With DFT (PBE), we obtain for rhombohedral TlScSe2 in No. 166 (-1.2% uniaxial strain along [0001]) a V/N of 26.6 Å³ per atom.
With PBEsol+D3, we obtain for Ga4PAs3 in Pm (at 2 GPa) a V/N of 21.5 Å³ per atom.
Calculations on monoclinic VTaZrSi6 in No. 3 (+0.75% uniaxial strain along [010]) with DFT (PBE) yield a V/N of 14.8 Å³ per atom.
With RPBE, we obtain for rhombohedral YRbS2 in No. 166 a V/N of 28.9 Å³ per atom. In experiments on it, the volume is 26.95 Å³/atom (302 K, diffraction).
With PET-OMAD-S+D3(BJ) (machine-learned potential), we obtain for W3MoS8 in P-6m2 a V/N of 16.5 Å³ per atom.
Calculations on W2Mo2S3Se5 in P3m1 (-1.5% biaxial strain in the (0001) plane) with GFN1-xTB (tight binding) yield a V/N of 18.0 Å³ per atom.
With optB86b-vdW, we obtain for beta-InSe in P63/mmc a V/N of 29.9 Å³ per atom.
Calculations on orthorhombic TiHfGe2 in No. 38 (+2% biaxial strain in the (001) plane) with DFT (PBEsol) yield a V/N of 17.1 Å³ per atom.
With PET-OMat-S+D3(BJ) (machine-learned potential), we obtain for monoclinic Sn3Ge3N8 in No. 6 (-3% biaxial strain in the (001) plane) a V/N of 13.8 Å³ per atom.
With SevenNet-0 (machine-learned potential), we obtain for tetragonal InLuTe2 in No. 140 a V/N of 35.2 Å³ per atom.
With DFT (PBEsol), we obtain for orthorhombic ZrHf3O8 in No. 38 a V/N of 11.0 Å³ per atom.
Calculations on cubic MoMgPb2O6 in No. 225 with DFT (PBE) yield a V/N of 12.9 Å³ per atom.